DFT results

SOGGA gives a neutral Ba interstitial in BaGa3Si (space group I4mm) (45-atom cell, from the pure elements) (remark: doubtful: it includes the strain energy of another functional's geometry) an energy of formation of 2.91 eV.

DFT (r2SCAN) gives ZnCo5Al3Si6 (space group P31m) (far pair) (remark: doubtful) a pair interaction energy (negative = attractive) of 0.543 eV.

DFT (r2SCAN) gives rhombohedral Lu4SnGe3O14 (space group R-3m) an electron band mass of 0.32 mₑ.

DFT (LDA) predicts that a neutral Ni antisite on the Nb site (Ni(Nb)) in orthorhombic Nb2NiSi2 (space group Immm) (cell size N_atoms = 35) has a N(E) within ~0.4 eV of EF of 0.436 states/eV per atom.

DFT-PBEsol gives monoclinic FrCsH2O2 (space group Cm) a bulk modulus K of 23 GPa.

hybrid DFT (HSE06) gives Bi incorporated on the Ag sublattice (Bi(Ag)) (site 1 of 2) in orthorhombic Ag3AsS4 (space group Pmn2_1) (1-in-12 replacement) a calculated largest energy gap near the Fermi level of 1.861 eV and a calculated HOMO-LUMO gap of 1.861 eV.

DFT (r2SCAN) gives monoclinic Y4HfZrC6 (space group C2/m) a ΔHf of -0.47 eV/atom.

HSEsol gives a slab cut parallel to the (001) plane of CrAl12 (thickness ~8 Å, Ga replacing the outermost Al atoms) (remark: doubtful) a N(E) within ~0.2 eV of EF of 0.334 states/eV per atom and a largest on-site spin moment of 3.009 μ_B.

Experimentally, MgCu2SiS4 (Pmn21) has a band gap of 3.2 eV (powder, UV/Vis/NIR diffuse reflectance). HLE16 predicts that MgCu2SiS4 (space group Pmn21) has a calculated largest energy gap near the Fermi level of 2.974 eV and a calculated HOMO-LUMO gap of 2.974 eV.

In the lab, CsO2 (I4/mmm) shows a = 6.29 Å (CaC2 type, larger face-centred tetragonal cell) and a density of 3.77 g/cm³ (292 K, pycnometry in toluene). DFT (r2SCAN) gives tetragonal CsO2 (space group I4/mmm) a lattice parameter a of 4.370 Å, a lattice parameter c of 7.251 Å, a density ρ of 3.954 g/cm3, an average nearest-neighbor distance ⟨dNN⟩ of 1.879 Å and a separation of the closest pair of atoms of 1.342 Å.

r2SCAN+D4 gives monoclinic As2SSe2 (space group C2/m) a cell volume per atom of 22.2 Å3/atom.

DFT-PBEsol gives tetragonal CaAgAsO4 (space group I-4) a bulk modulus K of 50 GPa.

HSE12s predicts that an orthorhombic CuPtSb(001) slab (space group Cmce) (film thickness 12.9 Å) has a vacuum work function of 4.78 eV.

DFT (r2SCAN) gives orthorhombic BiPTe (space group Pnma) a N(E) within ~0.4 eV of EF of 0.184 states/eV per atom.

DFT (LDA) predicts that Y substituting for Ca in RbCaH3 (space group Pm-3m) (1 in 8) has a calculated largest energy gap near the Fermi level of 2.634 eV and a calculated HOMO-LUMO gap of 0.000 eV.

r2SCAN+D3(BJ) predicts that the (11-20) surface of Y3PSe2 (space group P-3m1) (8.0 Å film) has a surface energy σ of 1.41 J m⁻².

DFT (r2SCAN) gives an orthorhombic GeO2(001) slab (space group Pnma) (film thickness 12.2 Å) an EA of 6.44 eV.

HSE12 gives hexagonal Y3RhIn2Al3 (space group P-62m) a calculated bandgap of 0.00 eV.

DFT (r2SCAN) gives hexagonal Sc8B15C (space group P-6m2) a lattice parameter a of 6.232 Å and a lattice parameter c of 7.061 Å.

DFT-PBEsol gives a rhombohedral WCo(11-20) slab (space group R-3m) (film thickness 4.0 Å) a magnetization M of 0.29 μB/atom.

In the lab, undoped MgSiO3 (enstatite, Pbca) shows a band gap of 8.8 eV (300 K, normal-incidence specular reflectance). hybrid DFT (HSE06) predicts that Pd substituting for Si in akimotoite (MgSiO3) (space group R-3) (1 in 14) has a calculated largest energy gap near the Fermi level of 4.665 eV and a calculated HOMO-LUMO gap of 4.665 eV.

MACE-MPA-0 (machine-learned potential) predicts that tetragonal Mg2ZnBN3 (space group I4/mmm) has a polycrystalline shear modulus in the Voigt-Reuss-Hill approximation of 50.23 GPa, a Young's modulus (Voigt–Reuss–Hill average) of 130.9 GPa, a maximum phonon frequency at Γ (simulation cell) of 1741 cm-1, a mixing enthalpy with respect to P4/mmm Mg3BN3 and P4/mmm Zn3BN3 of 2.725 meV/atom, a VRH Poisson's ratio of 0.303 and a polycrystalline longitudinal sound velocity of 6.974 km/s.

DFT (r2SCAN) predicts that Li incorporated on the Zn sublattice (Li(Zn)) in monoclinic La2ZnPtO6 (space group C2/m) (1-in-4 replacement) has a substitution energy of -0.14 eV.

DFT (LDA) gives orthorhombic TaNb2MoS8 (space group Pmm2) a N(E) within ~0.4 eV of EF of 0.587 states/eV per atom.

SCAN+rVV10 gives a (100) film of FePt8 (about 8 Å thick ({110} on the underlying cubic axes)) a magnetization M of 0.65 μB/atom.

DFT (r2SCAN) predicts that tetragonal BiSbO4 (space group I4_1/a) has a calculated bandgap of 2.90 eV.

In the lab, Tl2HgSnTe4 (I-42m) shows a = 8.397 Å. hybrid DFT (HSE06) gives Tl2HgSnTe4 (space group I-42m) a lattice parameter a of 8.624 Å, a lattice parameter c of 7.286 Å, a density ρ of 7.590 g/cm3, an average nearest-neighbor distance ⟨dNN⟩ of 2.999 Å and a separation of the closest pair of atoms of 2.774 Å.

DFT (LDA) predicts that a stannite Cu2HgSiTe4(100) slab (space group I-42m) (film thickness 6.1 Å) has an ionization energy of 4.86 eV.

hybrid DFT (HSE06) predicts that a neutral Nb antisite on the Ni site (Nb(Ni)) in cubic NbCo4Ni (space group F-43m) (cell size N_atoms = 24) has a N(E) within ~0.4 eV of EF of 0.456 states/eV per atom, an electron spin polarization in an energy window around EF of -6.82 % and a largest on-site spin moment of 2.086 μ_B.

SCAN gives tetragonal MgNi3 (space group P-4m2) (remark: doubtful: it includes the strain energy of another functional's geometry) a ΔHf of -0.09 eV/atom.

DFT (LDA) predicts that a 2D form of monoclinic CrPS3Te (space group C2/m) (2 monolayers) has an electron band mass of 0.53 mₑ.

hybrid DFT (HSE06) gives trigonal SrTa2O6 (space group P-31m) a lattice parameter a of 5.312 Å, a lattice parameter c of 5.344 Å, a density ρ of 6.937 g/cm3, an average nearest-neighbor distance ⟨dNN⟩ of 2.050 Å and an average distance from Ta to its 6 nearest neighbors of 1.985 Å.